Computed values

| Crystal | Space group | Case | experiment | Method | Result |
|---|---|---|---|---|---|
| Sr2Cu2O5 | Cmcm | - | - | r²SCAN | density 5.56 g/cm³; cohesive energy 4.58 eV per atom; DOS at the Fermi level 0.412 per eV per atom |
| trigonal Y₆NiC₃ | #164 | - | - | r²SCAN | density 4.76 g/cm³; E_compound − E_competing phases 85 meV atom⁻¹; cohesive energy 5.56 eV per atom; DOS at the Fermi level 0.46 per eV per atom |
| MnO(SO4) | P4/n | - | - | r2SCAN+U | maximum atomic magnetic moment μ_max 2.15 Bohr magnetons; μ_0M_s 0.00 T; energy advantage of parallel spin alignment over the best alternative arrangement -66.9 meV per magnetic atom |
| orthorhombic Li₂Mn₃CuP₃ | #44 | - | - | r²SCAN | theoretical smallest valence-to-conduction band separation at the same k-point 0.94 eV |
| rocksalt TiC | - | - | formation enthalpy = -184.5 kJ/mol (298 K) | r2SCAN+rVV10 | enthalpy of formation -1.0 eV per atom |
| tetragonal Eu₂O₂I | #139 | - | - | GGA-PBE | cell volume per atom 23 Å3/atom |
| NbC | P63/mmc | - | NbC (Fm-3m): volume = 11.16 Å³/atom (diffraction) | r²SCAN | cell volume per atom 11 Å3/atom |
| monoclinic CuMn₂F₆ | #13 | - | - | r2SCAN+U | density 4.07 g/cm³; E_compound − E_competing phases 39 meV atom⁻¹ |
| CdCo4VO8 | Cm | - | - | r2SCAN+U | enthalpy of formation -1.5 eV per atom |
| orthorhombic Ti₃PtB₄ | #47 | - | - | GGA-PBE | density 7.65 g/cm³; E_compound − E_competing phases 34 meV atom⁻¹; cohesive energy 6.80 eV per atom; DOS at the Fermi level 0.30 per eV per atom |
| Cs2Ti2O5 | C2/m | - | - | HSEsol | net spin moment 0.0 μ_B/atom |
| monoclinic Mn₃Se₄ | #12 | transition: Curie | - | r2SCAN linear response, Monte Carlo | Curie point from linear-response theory 538 K |